Calculated properties

Al2LuLaO6 in #51, Pmma order with 67% unlike pairs / SevenNet-0+D3(BJ) (machine-learned potential) / average volume per atom 10 Å^3/atom
BiCoO3 in P4mm, at 6 GPa / DFT-LDA / calculated energy gap 0.0 eV; vs experimental value: BiCoO3 (tetragonal perovskite, P4mm) at ambient pressure: band gap = 1.7 eV (powder, soft X-ray emission and absorption)
Tl3AsSe2S in #8, at 2 GPa / DFT (PBEsol) / average volume per atom 25 Å^3/atom
rhombohedral CsGeBr3 in R3m, +1% biaxial strain in the (0001) plane / PET-OMAD-S (machine-learned potential) / E(ε) − E(0) 0.576 meV atom⁻¹ / average in-plane stress (tensile positive) 0.268 GPa
InGa4N2Sb3 in R3m / DFT (PBEsol) / formation energy per atom 0.1 eV atom⁻¹
Ge3Si in #115 / r2SCAN meta-GGA / calculated smallest direct gap 0.886 eV
CoLuSi2O7 in #67 / r2SCAN meta-GGA / net spin moment 0.0 Bohr magnetons per atom
SbGaNAs in #6 / PET-OMat-S (machine-learned potential) / frequency of the lowest Γ-point optical mode (negative values denote imaginary frequencies) 18.44 cm⁻¹
BiLiF6 in #148 / DFT-LDA / calculated energy gap 3.2 eV
L12 Pt3Mn in Pm-3m / CHGNet 0.3.0 (machine-learned potential) / bulk modulus 152 GPa
Cr2PCl in R3m / rev-vdW-DF2 / ρ 3.691 g/cm^3 / average nearest-neighbour interatomic distance 2.426 angstrom / lattice parameter a 3.492 angstrom / lattice parameter c 21.78 angstrom / d_avg (Cr site to first-shell neighbours) 2.487 angstrom
Ni3Cu3Sn2 in Amm2 / DFT (PBEsol) / maximum first-shell Sn–neighbour separation r_max 2.708 angstrom
NbCrS2O10 in #75, +2% uniaxial strain along [100] / DFT (PBEsol) / maximum local spin moment 2.480 μB / E(ε) − E(0) 2.807 meV atom⁻¹ / uniaxial stress σ (positive in tension) 4.533 GPa
Pt4S3Se5 in #156, P3m1 order with 38% unlike pairs / rev-vdW-DF2 / formation energy per atom -0.4 eV atom⁻¹
GaSc3N4 in #166 / DFT-LDA / CBM effective mass 0.33 m₀
sodalite-type MgO / DFT (PBE) / average volume per atom 15 Å^3/atom; vs experimental value: MgO (Fm-3m): volume = 9.35 Å³/atom (300 K, diffraction)
AlSc2N3 in #71 / r2SCAN meta-GGA / average volume per atom 10 Å^3/atom
VLaSe2Te2 in #187 / r2SCAN meta-GGA / net spin moment 0.3 Bohr magnetons per atom
Pb3SSeTe in #156 / DFT (PBEsol) / formation energy per atom -0.5 eV atom⁻¹
Ti2ZrHfO8 in #21 / HSE06 hybrid DFT / calculated energy gap 3.7 eV
GaSbSTe2 in R3m / PET-OMat-S (machine-learned potential) / formation energy per atom 0.0 eV atom⁻¹
SrZnSn2O6 in P4/mmm / rigid-ion Morse (force field) / frequency of the lowest Γ-point optical mode (negative values denote imaginary frequencies) -115.2 cm⁻¹
spinel In2ZnO4, +1% biaxial strain in the (001) plane / BLYP+D3 / calculated energy gap 1.2 eV
SnMgO3 in #161, at 5 GPa / rigid-ion Morse (force field) / average volume per atom 11 Å^3/atom
PbO in P63mc / MS2 / calculated energy gap 1.7 eV; vs experimental value: PbO (α, P4/nmm): band gap = 1.96 eV (direct)
NaCrO2 in R-3m / DFT (PBE) / ρ 3.524 g/cm^3 / average nearest-neighbour interatomic distance 2.051 angstrom / lattice parameter a 3.048 angstrom / lattice parameter c 18.80 angstrom / average distance from the Na site to its 2 nearest neighbors 2.139 angstrom
Ti3SiO8 in #65, +2.4% shear strain between [010] and [100] / DFT (PBEsol) / hole eff. mass (directional harmonic avg.) 2.439 m₀ / E(ε) − E(0) 0.943 meV atom⁻¹ / shear component of the stress tensor 1.323 GPa
TiHfO4 in #119, +0.75% shear strain between [110] and [001] / DFT (PBE) / maximum first-shell O–neighbour separation r_max 2.151 angstrom
Li3Au in Fm-3m / PET-OMat-S (machine-learned potential) / Hill-averaged shear modulus G_H 9.69 GPa / isotropic Young's modulus in the Voigt–Reuss–Hill (VRH) scheme 26.60 GPa / elastic stiffness constant C11 36.55 GPa / elastic stiffness constant C12 33.74 GPa / elastic stiffness constant C44 25.95 GPa / Hill-averaged Poisson ratio 0.372
cubic HfO2 in #225 / r2SCAN+rVV10 / calculated energy gap 4.3 eV; vs experimental value: HfO2 (phase not stated): band gap = 5.9 eV
Bi2MnS4, atomically thin sheet, -1% biaxial strain in its plane / DFT (PBEsol) / VBM depth below vacuum 5.4 eV
SiGe7 in #156, -1.5% uniaxial strain along [0001] / Tersoff (force field) (remark: without LO-TO splitting) / top zone-centre optical mode 434 cm⁻¹